Computed values

rhombohedral MgGeN₂ (space group R3m) by DFT (PBE) => average volume per atom 12.3 A^3/atom
rutile SnO₂ by RPBE => second-order elastic constant C33 365.7 GPa, second-order elastic constant C44 83.32 GPa, Poisson's ratio (Voigt–Reuss–Hill average) 0.279 [expt.: C33 = 449.6 GPa (cassiterite (rutile structure), 298 K), C44 = 103.7 GPa (single crystal), Poisson's ratio = 0.291 (polycrystal, 293 K)]
monoclinic VTaO₅ (space group Pm), same cell size and shape as TaNbO₅ by HSE06+D3(BJ) => computed VBM–CBM gap 1.57 eV
CdZnSe2 (space group P-4m2) by DFT (PBE) => second-order elastic constant C33 67.89 GPa, second-order elastic constant C44 27.27 GPa, Poisson's ratio (Voigt–Reuss–Hill average) 0.325, v_L (polycrystal) 3.822 km/s, aggregate shear-wave velocity V_S 1.948 km/s, Debye characteristic temperature from elastic data 217.7 K
Sc2YAlSb4 (space group Pmmm), at 5 GPa by DFT (PBEsol) => average volume per atom 23.8 A^3/atom
AgCrMo3O8 (space group Cm) by PBE+U => formation enthalpy -1.78 eV/atom
trigonal MoSi₄C₅ (space group P3m1) by DFT (PBE) (remark: doubtful: it includes the strain energy of another functional's geometry) => formation enthalpy -0.03 eV/atom
cubic Ta₂Ni (space group Fm-3m) by DFT (PBE) => formation enthalpy 0.33 eV/atom
rhombohedral Ba₂OS (space group R-3m) by rSCAN => computed VBM–CBM gap 2.27 eV
monoclinic Ti₂MoHfO₈ (space group P2) by DFT (PBE) => formation enthalpy -2.78 eV/atom
orthorhombic AlB₃N₄ (space group Imm2) by PET-MAD-S 1.6 (machine-learned potential) (remark: doubtful: it includes the strain energy of another functional's geometry) => formation enthalpy -0.98 eV/atom
monoclinic VTaZrSi₆ (space group P2), +1.5% uniaxial deformation along [010] by DFT (PBEsol) => computed VBM–CBM gap 0.00 eV
orthorhombic ordered Sb₂S₁.₅Te₁.₅ (space group Immm), pressure: 4 GPa by DFT (PBEsol) => DOS within ~0.2 eV of E_F 0.578 states/eV per atom
tetragonal Cr₂HfN₃ (space group I4/mmm) by MACE-MPA-0 (machine-learned potential) => second-order elastic constant C44 43.83 GPa, Poisson's ratio (Voigt–Reuss–Hill average) 0.343, v_L (polycrystal) 5.423 km/s, aggregate shear-wave velocity V_S 2.651 km/s, Debye characteristic temperature from elastic data 409.5 K
rhombohedral ordered InGa₀.₅Al₀.₅O₃ (space group R3) by DFT (PBE) (remark: doubtful) => harmonic mean of the directional hole effective masses 1.895 m0
Hg6SSe4Te (space group P3m1) by Stillinger-Weber (force field) (remark: without LO-TO splitting) => highest-frequency Γ mode without LO–TO splitting 331 1/cm
α-IrNa₂O₃ by HSEsol => net magnetization 0.17 Bohr magnetons per atom
Ho2YCo2Si3 (space group Cmcm) by DFT (PBE) (remark: 4f levels left out) => computed k-mesh bandgap (can be wider than the actual bandgap, values under 0.1 eV given as 0) 0.00 eV
monoclinic InAgBr₂I₂ (space group P2/m) by MACE-MPA-0+D3(BJ) (machine-learned potential) => wavenumber of the lowest-lying optical phonon at the Brillouin zone centre (negative if imaginary) 31.55 1/cm
NaNbO3 (space group R3c) by PBEsol0 => computed VBM–CBM gap 4.78 eV [expt.: NaNbO3 (perovskite, Pbcm): band gap = 3.3 eV]
trigonal In₂Ti₄CO (space group P-3m1) by DFT (LDA) => DOS within ~0.2 eV of E_F 0.548 states/eV per atom
alpha-MnTe (space group P6₃/mmc), -3% (0001) biaxial strain by PBE+rVV10L => average electron speed at the Fermi level 3.427 10⁵ m/s, highest spin moment of any atom 3.868 μ_B [expt.: unstrained MnTe (NiAs type, P63/mmc): ordered moment = 5 μB (for Mn)]
tetragonal HfO₂ (space group P4₂/nmc) by GW (G₀W₀@PBE) => computed smallest direct gap 6.426 eV [expt.: HfO2 (monoclinic, P21/c): smallest direct gap = 5.61 eV (powder, 300 K, diffuse reflectance)]
3R-InCuO₂ by DFT (r2SCAN) => wavenumber of the lowest-lying optical phonon at the Brillouin zone centre (negative if imaginary) 122.3 1/cm
orthorhombic ordered Cd₀.₅Zn₀.₅S₀.₅Se₀.₅ (space group Pmm2), +1% (010) biaxial strain by DFT (PBE) => strain energy E_s 1.259 meV/atom, direction-averaged in-plane stress σ_ip (positive for tension) 0.959 GPa
tetragonal CsN₃ (space group P4/mmm) by DFT (LDA) => average electron effective mass 0.71 m0
hexagonal Al₃Ta₄C₆ (space group P6₃/mmc) by DFT (r2SCAN) => computed VBM–CBM gap 0.00 eV
monoclinic MoW₂GeSi₅ (space group Cm) by rVV10 => DOS within ~0.2 eV of E_F 0.101 states/eV per atom
α-Sn (space group Fd-3m) by DFT (PBE) => Poisson's ratio (Voigt–Reuss–Hill average) 0.260, empirically predicted hardness H_V 3.101 GPa, v_L (polycrystal) 3.435 km/s, aggregate shear-wave velocity V_S 1.958 km/s, Debye characteristic temperature from elastic data 194.8 K [expt.: Debye temperature = 210 K (gray, calorimetric, low-temperature limit); Sn (I41/amd): Poisson's ratio = 0.36, longitudinal speed of sound = 3.32 km/s (polycrystal, 295 K), transverse speed of sound = 1594 m/s, or 1.594 km/s (293 K); Sn (body-centred tetragonal, I41/amd): Vickers hardness = 5.2 kgf/mm²]
tetragonal BiCuO₂ (space group P4mm), pressure: 8 GPa by r2SCAN+D4 => DOS within ~0.2 eV of E_F 0.159 states/eV per atom, average electron speed at the Fermi level 5.521 10⁵ m/s
antiperovskite InCo₃N, +2% uniaxial deformation along [111] by DFT (PBE) => cell parameter a 3.864 Å, mass density 8.802 g/cm^3, mean nearest-neighbour distance 2.087 Å, minimum distance from N to its nearest neighbors 1.932 Å, longest N–neighbour distance in the first coordination sphere 1.932 Å, mean transverse strain ε_trans -0.580 % [expt.: unstrained InCo3N (Pm-3m): a = 3.854 Å (powder diffraction)]
tetragonal Al₂YLaO₆ (space group P4/mmm) by DFT (PBE) => average electron effective mass 0.50 m0